Simulation summary

compound & space group & case & method & result & lab value \\
\hline
triclinic As2BiGa3 & P1, triclinic & substitutional Zn impurity at the Ga site (site 5 of 6), 1 in 12 & PET-MAD-S 1.6 (machine-learned potential) & substitution energy 0.16 eV & - \\
trigonal CdMgTe3Zn & P3m1, trigonal & neutral Te monovacancy (next to 1 Cd and 3 Zn), 24-atom cell, from the pure elements & MACE-MPA-0 (machine-learned potential) & formation energy 2.62 eV & - \\
rhombohedral IrRu & R-3m, rhombohedral & (10-11) facet, 7.0 Å film & PET-OMat-S (machine-learned potential) & surface energy 2.78 J/m2 & - \\
rocksalt lithium chloride & - & (110) facet, 7.2 Å film & r²SCAN & electron affinity 1.25 eV & - \\
orthorhombic MoReW2 & Ama2, orthorhombic & - & RPBE & formation energy 0.02 eV/atom & - \\
hexagonal BiPd & P63/mmc, hexagonal & - & PET-MAD-S 1.6 (machine-learned potential) & volume 22.6 Å³/atom & volume = 22.04 Å³/atom (diffraction) \\
trigonal ordered Cd0.5Zn0.5O & P3m1, trigonal & (11-20) facet, 10.1 Å film & PBEsol0 & electron affinity 4.35 eV & - \\
trigonal Al3BGa2N12Sc6 & P31m, trigonal & - & GGA-PBEsol & energy of mixing from Sc2GaAlN4 and Sc2BAlN4 in the P3m1 structure -20.32 meV/atom & - \\
monoclinic Bi2In2Ni3 & C2/m, monoclinic & (110) facet, 7.9 Å film & GGA-PBE & mean distance to the nearest neighbour 2.597 Å; distance between the film's outermost nuclei 6.734 Å; shortest distance between two atoms 2.570 Å & - \\
orthorhombic zinc germanium nitride & Pna21, orthorhombic & (010) facet, 6.5 Å film & HSE06@PBE & ionization potential 6.89 eV & - \\
zabuyelite (Li2CO3) & C2/c & (001) surface, 8.7 Å film & GGA-PBEsol & ionization potential 6.15 eV & - \\
Y2CH2 & P-3m1 & N substituting for C, 1 in 6 & LDA (VWN) & density of states within about 0.4 eV of the Fermi level 0.197 states/eV per atom & - \\